Q: What does HSE12s+SOC give for the TiRh2Si (100) surface (I4/mmm, #139) (film 3.9 angstroms in thickness)?
A: The electron work function is 4.0 eV.

Task: estimate the PBEsol result for Zn substituting for Al (site 1 of 3) in GaAl5As6 (C222) (1 in 10).
Answer: computed largest gap near EF 1.245 eV and computed energy gap between occupied and unoccupied states 0.000 eV

Task: estimate the HSE06 result for Sn11Si (C2, #5).
Answer: average distance from Si to its 4 nearest neighbors 2.660 Å and average distance from Sn to its 4 nearest neighbors 2.852 Å

Q: What does PBEsol give for Ca2VMnO7 (Cm) (remark: doubtful)?
A: The computed largest gap near EF is 1.159 eV.

Task: estimate the PBEsol result for the Nb3Cu2 (110) surface (I4/mmm, #139) (film 9.2 angstroms in thickness).
Answer: electron work function 4.7 eV

Q: What does r²SCAN give for HfGeSe (P4/nmm)?
A: The lattice parameter along the a axis is 3.708 Å, the c-axis length is 8.215 Å, the volumetric mass density is 9.707 g/cm^3, the average nearest-neighbour interatomic distance is 2.738 Å and the shortest interatomic distance is 2.622 Å.
In experiments on it, a = 3.69, c = 8.2 Å and the density is 9.8 g/cm³ (tetragonal, X-ray density from lattice parameters).

Task: estimate the r²SCAN result for the La3Pd (100) surface (Pnma, #62) (film 3.6 angstroms in thickness).
Answer: electron work function 2.9 eV

Task: estimate the HSE12s result for Fe2CoPd3 (P4/mmm, #123).
Answer: computed bandgap 0.0 eV

Task: estimate the HISS result for P_{O} (site 2 of 3) in clinopyroxene magnesium metagermanate (substituted fraction x = 1/24).
Answer: computed largest gap near EF 2.429 eV, computed energy gap between occupied and unoccupied states 2.429 eV, total spin moment per cell 1 Bohr magnetons and largest local magnetic moment (spin contribution) 0.401 Bohr magnetons
Experimentally, undoped MgGeO3 (Pbca) has an optical gap of 5.68 eV (polycrystal, 295 K, diffuse reflectance).

Task: estimate the PBEsol result for the inverse Heusler Mn2CoSb (110) surface (film 4.2 angstroms in thickness).
Answer: net magnetization 2.1 μ_B/atom

Task: estimate the r²SCAN result for the PtAuAg2 (11-20) surface (R-3m, #166) (film 4.2 angstroms in thickness) (remark: doubtful).
Answer: DOS near EF (about ±0.2 eV) 0.547 states/eV per atom

Q: What does PBEsol give for Si substituting for Ge in Sc4Rh7Ge6 (Im-3m) (1 in 12)?
A: The DOS near EF (about ±0.4 eV) is 0.435 states/eV per atom.

Q: What does N12 give for Al_{Ga} (8-fold site) in Ca2Au4AgGa3 (P-4m2, #115) (16.7% Al-doped)?
A: The DOS near EF (about ±0.4 eV) is 0.430 states/eV per atom.

Q: What does PET-OMat-S (machine-learned potential) give for TiCo5 (Cm, #8)?
A: The mean atomic volume is 12 Å^3/atom.

Task: estimate the r²SCAN result for HfRh6Sn (P4/mmm, #123).
Answer: lattice parameter along the a axis 3.925 Å and c-axis length 7.829 Å

Q: What does r²SCAN give for a neutral Fe-on-Al antisite (site 1 of 2) in FeCo4Al3 (P4/mmm) (32-atom cell)?
A: The DOS near EF (about ±0.4 eV) is 0.356 states/eV per atom, the spin polarisation near the Fermi level is 21.56 %, the total spin moment per cell is 26.9 Bohr magnetons and the largest local magnetic moment (spin contribution) is 3.038 Bohr magnetons.

Task: estimate the HSEsol result for HfAu5 (C2/m).
Answer: DOS near EF (about ±0.4 eV) 0.346 states/eV per atom

Q: What does HISS give for Sr2Sn2Bi (Cmmm)?
A: The computed bandgap is 0.0 eV.

Q: What does r²SCAN give for MoNi3 (Pmmn)?
A: The DOS near EF (about ±0.2 eV) is 0.748 states/eV per atom.

Q: What does vdW-DF3-opt2 give for Pd2Te (I4/mmm)?
A: The formation energy from the elements is -0.2 eV per atom.

Task: estimate the WC result for the (100) surface of PdCuGa (I4mm) (7.7 Å film).
Answer: surface energy γ 1.7 J m-2

Q: What does TASK give for La2BiO2 (I4/mmm)?
A: The DOS near EF (about ±0.4 eV) is 0.147 states/eV per atom.

Q: What does PET-OMat-S+D3(BJ) (machine-learned potential) give for a (001)-oriented surface of CrBr2 (chromium dibromide) (P42/mnm, #136) (film 7.5 angstroms in thickness)?
A: The surface energy γ is 0.6 J m-2.

Q: What does PET-MAD-S 1.6+D3(BJ) (machine-learned potential) give for CuAgCdGeTe4 (C2, #5)?
A: The mean atomic volume is 30 Å^3/atom.

Q: What does PBEsol give for HfTa3Si2 (Fmm2)?
A: The lowest ω_opt(Γ) (< 0 if imaginary) is 106.6 cm-1.

Task: estimate the r2SCAN+rVV10 result for ZrNi3Zn2 (P-3m1, #164).
Answer: DOS near EF (about ±0.4 eV) 0.615 states/eV per atom

Task: estimate the HSE06+D3 result for a freestanding sheet of SbGaTe3 (P21/m, #11) (thickness of 2 layers).
Answer: average nearest-neighbour interatomic distance 2.660 Å, thickness between the outermost atoms 20.08 Å and average layer spacing d_avg 11.60 Å

Task: estimate the rev-vdW-DF2 result for the Nb2WMo8 (001) surface (C2/m, #12) (film 6.8 angstroms in thickness) (remark: doubtful: it includes the strain energy of another functional's geometry).
Answer: surface energy γ 3.4 J m-2

Q: What does r²SCAN give for the (11-20) surface of CoSb2O6 (P-31m) (10.4 Å film) (remark: not the ground state)?
A: The ionization potential is 6.3 eV.

Task: estimate the HISS result for the Sr8Ca (001) surface (I4/mmm, #139) (film 5.9 angstroms in thickness) (remark: doubtful: it includes the strain energy of another functional's geometry).
Answer: surface energy γ 0.3 J m-2

Task: estimate the HSE06 result for a (100)-oriented surface of Ni3Al (trinickel aluminide) (Pmmn, #59) (film 4.0 angstroms in thickness).
Answer: electron work function 4.8 eV

Q: What does AM05 give for the LaZnPO (101) surface (P4/nmm, #129) (film 3.6 angstroms in thickness)?
A: The electron affinity (EA) is 2.0 eV.